Calculated properties

Formula; Space group; System; Functional; Remark; Result; measured
HfC; Fm-3m; lattice fixed to that of NbC; PET-OMAD-S (machine-learned potential); -; "longitudinal speed of sound in a polycrystal 6.766 km/s; transverse speed of sound in a polycrystal 3.814 km/s; elastic Debye temperature 567.5 K"; unstrained HfC (NaCl type, Fm-3m): Debye temperature = 549 K (calorimetric)
Al₂Zr; Fddd; -; LDA; doubtful: it includes the strain energy of another functional's geometry; formation energy -0.21 eV/atom; Al2Zr (P63/mmc): formation enthalpy = -147 kJ/mol, or -0.5079 eV/atom (298.15 K, value recommended from a review of earlier thermodynamic measurements)
Ni₃CdO₄; Pm-3m; +1% [111] uniaxial strain, lateral dimensions fixed; PBEsol; doubtful; "density of states within about 0.2 eV of the Fermi level 0.847 states/eV per atom; spin polarisation near the Fermi level -12.68 %; largest spin moment on one atom 0.405 μB; energy relative to the unstrained cell 0.613 meV/atom"; -
In₂ClI; Amm2; -0.75% uniaxial strain parallel to [010]; LDA; -; volume 30.4 Å³/atom; -
TiMn4Al8; I4/mmm; +2.25% shear strain between [110] and [001]; PBE; -; "density of states within about 0.4 eV of the Fermi level 0.741 states/eV per atom; energy relative to the unstrained cell 1.665 meV/atom; shear stress 1.690 GPa"; -
CdAs₂O₆; P-31m; -; PET-OMat-S (machine-learned potential); -; volume 11.6 Å³/atom; volume = 10.91 Å³/atom (293 K, diffraction)
PdAuBi8; C222; -2.25% uniaxial strain along [010], other dimensions held; PBEsol; -; "density of states within about 0.2 eV of the Fermi level 0.563 states/eV per atom; energy relative to the unstrained cell 4.034 meV/atom; uniaxial stress, positive in tension -1.960 GPa"; -
cubic perovskite NbSrO₃; Pm-3m; biaxial ε_∥ = -1.5%, (001) plane; PBEsol; -; "density of states within about 0.2 eV of the Fermi level 0.228 states/eV per atom; energy relative to the unstrained cell 7.585 meV/atom; mean in-plane stress, positive in tension -6.542 GPa"; -
MoNbTaP₃; Amm2; -1% uniaxial strain parallel to [100]; PET-MAD-S 1.6 (machine-learned potential); -; "energy relative to the unstrained cell 1.405 meV/atom; uniaxial stress, positive in tension -2.914 GPa"; -
AgKBrI; R3m; at p = 1 GPa; HSE06@PBE; -; calculated band gap 3.29 eV; -
MgHgSeTe; R3m; -; LDA; -; bulk modulus 44 GPa; -
Li2I3; R-3c; -; WC; -; volume 29.2 Å³/atom; -
Mo₂S₃; P2₁/m; biaxial ε_∥ = +2.4%, (100) plane; PBE; -; "density of states within about 0.2 eV of the Fermi level 0.481 states/eV per atom; energy relative to the unstrained cell 10.57 meV/atom; mean in-plane stress, positive in tension 4.224 GPa"; -
Mo₂SSe₃; Pmn2₁; biaxial ε_∥ = -0.8%, (001) plane; r2SCAN+D3(BJ); -; "lattice constant a 3.242 Å; lattice constant b 5.611 Å; lattice constant c 12.91 Å; density 6.517 g/cm³; mean distance to the nearest neighbour 2.458 Å; shortest distance from S to its first shell of neighbours 2.394 Å"; -
Ga3As3H2; -; sheet; HSE06@PBE; doubtful; electron affinity 2.56 eV; -
Co₇Nb₃W₃; R3m; -; PET-OMat-S (machine-learned potential); -; "elastic constant C44 84.26 GPa; Poisson's ratio (Hill average) 0.296; longitudinal speed of sound in a polycrystal 5.527 km/s; transverse speed of sound in a polycrystal 2.974 km/s; elastic Debye temperature 417.7 K"; -
AlCr₂As; P2₁; -; PBEsol; -; calculated band gap 0.00 eV; -
TiAl₂Ba₃O₈; Cm; biaxial ε_∥ = +0.5%, (001) plane; PBEsol; -; "longest distance from O to its first shell of neighbours 2.065 Å; strain normal to the (001) plane -0.527 %"; -
SnAlMg₆; P-6m2; biaxial ε_∥ = +2.25%, (11-20) plane; PBE; -; volume 22.5 Å³/atom; -
AlGaSc₂N₄; C2/m; -; LDA; doubtful; mean electron effective mass 0.43 m_e; -
BAlAsBi; P3m1; lattice fixed to that of BAlAsSb; r2SCAN; -; "density of states within about 0.2 eV of the Fermi level 0.337 states/eV per atom; mean Fermi velocity 5.477 10⁵ m/s"; -
Ni₂AuCoSi₄; Pm; biaxial ε_∥ = -3%, (001) plane; r2SCAN; -; volume 12.6 Å³/atom; -
CuCdCeO₄; I4mm; -; SevenNet-0 (machine-learned potential); -; volume 12.9 Å³/atom; -
NbTaCN; P3m1; biaxial ε_∥ = -0.5%, (0001) plane; PBE; -; "lattice constant a 3.020 Å; lattice constant c 5.512 Å; density 11.44 g/cm³; mean distance to the nearest neighbour 2.211 Å; shortest distance from C to its first shell of neighbours 2.201 Å; longest distance from C to its first shell of neighbours 2.204 Å"; -